Simulation summary

compound, space group, case, theory, remark, result, expt.
Ru4FeAl5 (110), "P4/mmm, No. 123", 8.4 Å thick, PBEsol, -, mean distance to the nearest neighbour 2.511 Å; distance between the film's outermost nuclei 6.527 Å; shortest distance between two atoms 2.432 Å, -
Sc4Ga3Ge, "Pmm2, No. 25", "substitutional tin impurity at the gallium site (SnGa) (site 1 of 3), 1 out of 12", BEEF-vdW, -, density of states within about 0.4 eV of the Fermi level 0.733 states/eV per atom, -
BiSbSTe2, "P1, No. 1", "neutral vacant antimony site (VSb) (6-fold site), 30-atom simulation cell", HSEsol, doubtful, net spin moment of the cell 1 μB, -
Mg4Sc6HfZr, "I4/mmm, No. 139", -, PBEsol, -, bulk modulus 57 GPa, -
Ba9In4, "I4/m, No. 87", -, r2SCAN, -, density of states within about 0.4 eV of the Fermi level 1.103 states/eV per atom, -
YPd2Au8 (100), "C2/m, No. 12", 7.2 Å thick, MGGAC, doubtful, density of states within about 0.2 eV of the Fermi level 0.387 states/eV per atom, -
Cs3AgF4, "Immm, No. 71", "neutral vacant cesium site (VCs) (6-fold site), 32-atom simulation cell", PBEsol, -, net spin moment of the cell 1 μB; largest spin moment on one atom 0.177 μB, -
In6PAs5, "R3, No. 146", "neutral copper interstitial (Cu_i), relative to the pure elements, supercell of 24 atoms", MACE-MPA-0 (machine-learned potential), -, formation energy 1.31 eV, -
YZr5Ti6Ir6, P-1, close pair, vdW-DF2, -, density of states within about 0.4 eV of the Fermi level 0.846 states/eV per atom, -
GaAlPSb, "Cm, No. 8", -, r2SCAN, -, hole mass (harmonic mean over directions) 0.255 m_e, -
Zr4AlC3, "P63/mmc, No. 194", "neutral vacant carbon site (VC) (site 1 of 2), relative to the pure elements, supercell of 48 atoms", PET-OMat-S (machine-learned potential), -, formation energy 1.51 eV, -
AuO (110), "I41/a, No. 88", 12.0 Å thick, MS0, -, work function 6.12 eV, -
SrPt2In3, Cmcm, "(110) surface, 6.7 Å film", r2SCAN, -, work function 2.32 eV, -
MoTe2, "P-6m2, No. 187", "ultrathin sheet, number of layers: 4", HSE06, -, electron affinity 3.75 eV, "MoTe2 (P63/mmc): electron affinity = 4.14 eV (film, 5.6 nm, UPS valence edge combined with the Tauc gap)"
In2Ga2S5Se (100), "C2, No. 5", 9.3 Å thick, PBEsol, "doubtful: the cells may differ in a second way, such as a distortion that only some of them made, so their differences needn't come from the stated change", theoretical band gap 1.50 eV, -
ZrMoN2 (010), "Pnma, No. 62", 4.5 Å thick, PBEsol, -, surface energy 2.53 J/m², -
Cs3RbMg4P4, I4mm, -, TASK, -, theoretical band gap 2.99 eV, -
TiPt2Al, "P4/mmm, No. 123", -, r²SCAN+SOC, doubtful: it includes the strain energy of another functional's geometry, formation energy -1.00 eV per atom, -
CrMo3C2, "Fmm2, No. 42", -, r2SCAN, -, mean distance from Mo to its 4 nearest neighbours 2.279 Å, -
K2FeRuO6, "R3m, No. 160", -, r2SCAN, doubtful: the cell and its end members may not have kept one structure, energy of mixing from KRuO3 and KFeO3 in the R-3m structure -64.80 meV/atom, -
Mn3Ru3ZnP4, P-6m2, "Se substituting for P (9-fold site), 1 in 12", MACE-MPA-0 (machine-learned potential), -, substitution energy 2.20 eV, -
VNi3, -, "(10-10) film, about 8 Å thick", HSEsol, -, theoretical band gap 0.00 eV, -
ZrSiC2, "P3m1, No. 156", "substitutional tantalum impurity at the zirconium site (TaZr), 1 out of 9", WC, doubtful: it includes the strain energy of another functional's geometry, substitution energy 0.45 eV, -
Mo2CoNi, "P4/mmm, No. 123", "neutral vacant cobalt site (VCo), 32-atom simulation cell", PBEsol+DMFT, -, largest lasting moment of a d shell in the paramagnet 0.421 μB; largest instantaneous moment of a d shell 1.769 μB, -
CaMnF6 (010), "C2/m, No. 12", 5.7 Å thick, r²SCAN+rVV10, -, electron affinity 5.53 eV, -
PrTeCl (100), "P4/nmm, No. 129", 4.4 Å thick, r2SCAN, -, ionization energy 6.01 eV, -
Ag6ZnSn2 (110), "Immm, No. 71", 5.7 Å thick, PBEsol, -, surface energy 0.51 J/m², -
orthorhombic LaInO3, -, -, BLYP, doubtful: it includes the strain energy of another functional's geometry, formation energy -2.53 eV per atom, -
Ca5VO6, "C2/m, No. 12", "neutral vacant calcium site (Va_Ca) (site 2 of 3), 36-atom simulation cell", HISS, not the ground state; doubtful, theoretical widest gap near the Fermi level 3.584 eV, -
CeCr2CSi2, "P4/mmm, No. 123", "neutral vacant cerium site (VCe), 24-atom simulation cell", PBEsol, -, density of states within about 0.4 eV of the Fermi level 0.993 states/eV per atom, -
Sc5As3, P63/mcm, "neutral As interstitial, 32-atom cell, As-rich", PET-OMat-S (machine-learned potential), -, formation energy -1.33 eV, -
RuPt2Ni2Al5, "P4mm, No. 99", "substitutional tin impurity at the aluminum site (SnAl) (site 2 of 5), doped with 4% tin", v2-sregTM, -, density of states within about 0.4 eV of the Fermi level 0.373 states/eV per atom, -